NdGeH (space group Cmcm) was studied in HSE06 (remark: 4f levels left out), where its theoretical bandgap equals 0.00 eV.
Experiment gives MgSiN2 (Pna21) a band gap of 5.6 eV (X-ray emission and absorption). Within HSE06, β-NaFeO2-type MgSiN2 is found to have a theoretical bandgap of 5.60 eV.
La2Ge2Se (space group R-3m) was studied in HSE06, where its theoretical bandgap equals 0.00 eV.
AuIn3O6 (space group P-1) was studied in r²SCAN+rVV10, where its theoretical bandgap equals 1.68 eV.
Ag2Al2SeS3 (space group C2) was studied in r²SCAN+rVV10, where its theoretical bandgap equals 2.31 eV.
Within HSE06, Si3As4 (space group P-43m) is found to have a theoretical bandgap of 0.89 eV.
Sr3N2 (space group Ia-3) was studied in r2SCAN, where its theoretical bandgap equals 0.71 eV.
As measured, Ba3In2O6 (I4/mmm) has a band gap of 2.8 eV (tetragonal, powder). Within HSE06, Ba3In2O6 (space group I4/mmm) is found to have a theoretical bandgap of 2.10 eV.
LiHf3Te6 (space group P-3m1) was studied in optB86b-vdW, where its theoretical bandgap equals 0.00 eV.
MgCr2Te4 (space group Fd-3m) was studied in r2SCAN, where its theoretical bandgap equals 0.39 eV.
Nb2Te4O13 (space group P-1) was studied in HSE06, where its theoretical bandgap equals 3.86 eV.
Within r2SCAN, CdAlBiTe (space group R3m) (remark: without spin-orbit coupling) is found to have a theoretical bandgap of 0.38 eV.